GGA-PBE predicts that IrCuGe2 (Pnnm) has a ΔHf of -0.09 eV atom⁻¹.

GGA-PBE gives Cu3Ni (Pm-3m) an atomic volume of 11.7 Å^3/atom.

GFN1-xTB (tight binding) gives ordered Sn0.25Si0.25Ge0.5 (R3m) a total energy minus that of the P3m1 configuration in which 17% of pairs are unlike of -25.15 meV atom⁻¹.

r2SCAN meta-GGA predicts that Al3CuNiIr (Cmcm) has a density of states within about 0.4 eV of the Fermi energy of 0.381 states/eV per atom.

DFT-LDA predicts that β-tridymite SiO2 (P63/mmc) has a me* of 0.60 m₀. As measured, SiO2 (amorphous) has an electron mass of 0.5 m_e (film, tunnelling effective mass, thermally grown thin oxide, Fowler-Nordheim tunnelling).

DFT-LDA gives GaV2O4 (Fd-3m) (under biaxial strain of +2% in the (110) plane) a theoretical E_gap of 0.00 eV.

GGA-PBEsol predicts that GaYN2 (P3m1) has a me* of 0.14 m₀.

GGA-PBE predicts that AuO2 (Cmcm) has a density of states within about 0.2 eV of the Fermi energy of 0.770 states/eV per atom.

GGA-PBE gives NiPdPt2Co2 (C2/m) (under biaxial strain of +1% in the (001) plane) a distance from platinum to the furthest atom in its first coordination sphere of 2.704 Å and an ε⊥ (normal to the (001) plane) of -0.896 %.

GGA-PBEsol gives ordered Sr0.5Ca0.5HfO3 (P4/mmm) a ΔHf of -3.31 eV atom⁻¹.

GGA-PBE gives PbFCl-type BaFI (-0.75% [110] uniaxial strain) a lowest optical-branch frequency at the BZ center (negative for an imaginary mode) of 55.65 1/cm, an orientationally averaged electronic relative permittivity εr,∞ of 3.588 and a direction-averaged n(0) of 1.894.

r2SCAN meta-GGA gives CuPt-ordered GaAs0.5Sb0.5 (under biaxial strain of -2.25% in the (0001) plane) a cell parameter a of 4.084 Å, a cell length c of 20.69 Å, a crystal density of 5.602 g/cm3, a nearest-neighbor distance averaged over all atoms of 2.487 Å, a minimum first-shell coordination distance d_min of Ga of 2.448 Å and a distance from gallium to the furthest atom in its first coordination sphere of 2.651 Å.

GGA-PBE gives ZrTaN2 (P-6m2) an atomic volume of 11.3 Å^3/atom.

revPBE predicts that InB5N6 (Amm2) (remark: doubtful) has a me* of 1.11 m₀.

GGA-PBEsol predicts that Ni3CoSi4 (Pm) (remark: doubtful: it includes the strain energy of another functional's geometry) has a ΔHf of -0.59 eV atom⁻¹.

r2SCAN meta-GGA predicts that Hf3CN2 (P21/m) (under biaxial strain of +2% in the (001) plane) has an atomic volume of 12.1 Å^3/atom.

GGA-PBEsol gives Cr3Mo (Cmmm) an atomic volume of 12.3 Å^3/atom.

GGA-PBE predicts that a two-dimensional structure of MoS2 (uniaxial strain εyy = -1.6%, y in-plane and ⊥ shortest lattice vector) has an ionization potential (IP) of 5.93 eV.

GGA-PBE gives Ga2InScO6 (R3) (under biaxial strain of +1.6% in the (0001) plane) an atomic volume of 11.6 Å^3/atom.

GGA-PBEsol predicts that Ni5Pt2Fe3 (C2/m) has a net spin moment of 1.21 Bohr magnetons per atom.

GGA-PBEsol predicts that NiAg (R-3m) (remark: doubtful) has a net spin moment of 0.09 Bohr magnetons per atom.

DFT-LDA gives VTi3O8 (Cm) (under biaxial strain of -2% in the (001) plane) (remark: doubtful: the gap is so narrow that the bands may be crossed or inverted) a theoretical E_gap of 0.14 eV.

GGA-PBEsol predicts that Ti2LaNaO6 (P4/mmm) has a single-crystal elastic constant C33 of 342.2 GPa, a single-crystal elastic constant C44 of 85.32 GPa, a Poisson's ratio from the Hill-averaged bulk and shear moduli of 0.280, a longitudinal wave speed cL in a polycrystal of 7.997 km s⁻¹, a transverse sound velocity vt of the polycrystalline aggregate of 4.421 km s⁻¹ and a Debye temperature from elastic constants of 649.0 K.

PET-OMat-S (machine-learned potential) gives PtFeB2 (Amm2) a G_Hill of 72.79 GPa and an aggregate Young's modulus Y (VRH) of 197.7 GPa.

GGA-PBE gives a two-dimensional structure of ZnSn2O3 a theoretical minimum direct band gap of 2.312 eV.

GGA-PBE gives ordered Si0.5Ge0.5 (Pmma) (under biaxial strain of -1% in the (001) plane) a lowest optical-branch frequency at the BZ center (negative for an imaginary mode) of 100.3 1/cm.

r2SCAN meta-GGA predicts that Ti2SrPbO6 (P4mm) (remark: doubtful) has a me* of 0.75 m₀.

GGA-PBEsol gives K2SbBiO6 (P4/mmm) (at 4 gigapascals) a density of states within about 0.2 eV of the Fermi energy of 0.254 states/eV per atom.

GGA-PBEsol predicts that TiMoPt4 (F-43m) has a net spin moment of 0.22 Bohr magnetons per atom.

PBE+D3(BJ) predicts that GaInSe2Te (R3m) (at 1 gigapascals) has a cell parameter a of 3.949 Å, a cell length c of 26.61 Å, a crystal density of 6.519 g/cm3, a nearest-neighbor distance averaged over all atoms of 2.712 Å, a minimum first-shell coordination distance d_min of In of 2.678 Å and a distance from indium to the furthest atom in its first coordination sphere of 2.890 Å.

GFN1-xTB (tight binding) gives Rh (at 12 gigapascals) an atomic volume of 13.5 Å^3/atom. Experiment gives Rh (Fm-3m) at ambient pressure a volume of 13.75 Å³/atom (diffraction).

GGA-PBEsol predicts that Zn2SSe (P3m1) has an atomic volume of 20.8 Å^3/atom.